First-principles data

formula  symmetry  system  theory  computed band gap [eV]  lab value
ZnTe  F-43m  (110) surface, 8.7 Å film  DFT (PBEsol)  1.77  bulk ZnTe (cubic, F-43m): band gap 2.26 eV (300 K)
SiSe2 (110)  I-42d  film thickness 10.6 Å  DFT-LDA  1.88  bulk SiSe2 (phase not stated): band gap 2.4 eV
IrPtSi2  -  (100) thin film, ~7 Å thick, indexed on the ordered crystal's axes, outermost Ir replaced by Ru  hybrid DFT (HSE06)  0.00  -
WMoS4  Pm  2D sheet, 2 layers thick  DFT-LDA  1.18  WMoS4 (alloy, P63/mmc): band gap 2.2 eV (1 layer, 300 K, scanning tunnelling spectroscopy)